DFT results

Within r²SCAN+D3(BJ)-ATM, CaSr3S3O (space group #38) is found to have an average volume per atom of 24.1 Å³ per atom. Within hybrid DFT (HSE06), Pt9Mn2Hf (space group #164) (remark: doubtful) is found to have an average volume per atom of 15.4 Å³ per atom. Within r²SCAN+D3(BJ)-ATM, ordered HfSi0.5Ge0.5O4 (space group #119) is found to have a HfSiO4–HfGeO4 mixing energy (I41/amd endmembers as reference) of 6.543 meV per atom. NaO2Cl (space group #15) (-0.5% uniaxial strain along [001]) was studied in DFT (LDA), where its average volume per atom equals 13.6 Å³ per atom. ordered Sn0.5Si0.125Ge0.375 (space group #25) was studied in PET-MAD-S 1.6 (machine-learned potential), where its average volume per atom equals 28.4 Å³ per atom. Within r²SCAN+SOC, ZnCu2I4 (space group #111) is found to have an average volume per atom of 31.2 Å³ per atom. Within r²SCAN+SOC, GaHg2CuSe4 (space group #121) (remark: doubtful: it includes the strain energy of another functional's geometry) is found to have a formation enthalpy of -0.41 eV atom⁻¹. VZnAg2Te4 (space group #82) was studied in DFT (r2SCAN), where its formation enthalpy equals -0.26 eV atom⁻¹. IrLaCa (space group #107) (on the lattice of CaLaNi) was studied in hybrid DFT (HSE06) (remark: doubtful), where its density of states within about 0.2 eV of the Fermi energy equals 0.575 states/eV per atom and its average Fermi velocity equals 2.207 10⁵ m/s. Within r²SCAN+rVV10, ordered Ge0.25Sn0.75 (space group #67) (remark: doubtful: it includes the strain energy of another functional's geometry) is found to have a formation enthalpy of 0.14 eV atom⁻¹. Within DFT (r2SCAN), Fe2NbZr (space group #123) is found to have a formation enthalpy of 0.01 eV atom⁻¹. zinc-blende mercury sulfide (-1% uniaxial strain along [001]) was studied in PET-MAD-S 1.6+D3(BJ) (machine-learned potential), where its average volume per atom equals 25.7 Å³ per atom. Experimentally, unstrained HgS (F-43m) has a volume of 25.05 Å³/atom (diffraction). Y2SiAlC (space group #123) was studied in DFT (PBEsol), where its elastic constant C33 equals 209.3 GPa, its elastic constant C44 equals 66.65 GPa, its VRH Poisson's ratio equals 0.257, its v_L (polycrystal) equals 6.433 km s⁻¹, its transverse acoustic velocity v_T in polycrystalline form equals 3.679 km s⁻¹ and its θ_D from the mean sound velocity equals 460.8 K. Hf2Se4Br3Cl (space group P1) was studied in HSE06+D3(BJ), where its formation enthalpy equals -1.37 eV atom⁻¹. Within hybrid DFT (HSE06), Pd2AgZn (space group Fm-3m) (at 12 GPa) is found to have a lowest zone-centre optic mode frequency (negative when imaginary) of 168.0 1/cm. BiYNa2Te3Se (space group #6) was studied in r²SCAN+D3(BJ)-ATM, where its formation enthalpy equals -1.20 eV atom⁻¹. Within MS0, fcc copper (+2% uniaxial strain along [001]) is found to have an average volume per atom of 11.2 Å³ per atom. In the lab, unstrained Cu (Fm-3m) shows a volume of 11.81 Å³/atom (diffraction). Within AM05, Ti2SiC (space group #123) is found to have a density of states within about 0.2 eV of the Fermi energy of 0.219 states/eV per atom and an average Fermi velocity of 3.315 10⁵ m/s. Within DFT (r2SCAN), OsV2 (space group #164) is found to have a density of states within about 0.2 eV of the Fermi energy of 0.519 states/eV per atom. Within AM05, PtMn3 (space group #221) (+3% biaxial strain in the (110) plane, other dimensions held) (remark: doubtful) is found to have an elastic strain energy of 43.96 meV per atom and a mean biaxial stress (tension positive) of 18.85 GPa. Within hybrid DFT (HSE06), CuRhRuNb (space group #47) (remark: without LO-TO splitting) is found to have a maximum zone-center phonon frequency (no LO-TO splitting) of 238 1/cm. Within hybrid DFT (HSE06), ordered Sc0.5In0.25Ga0.25N (space group #12) is found to have a calculated bandgap of 2.94 eV. ordered BeHg2Te0.5Se2.5 (space group #8) (-4.5% biaxial strain in the (001) plane, other dimensions held) was studied in DFT (PBEsol), where its elastic strain energy equals 45.23 meV per atom and its mean biaxial stress (tension positive) equals -7.025 GPa. Within DD-PBE0, MnFrCl3 (space group #194) (remark: not the ground state) is found to have a total magnetic moment per atom of 1.00 μ_B/atom.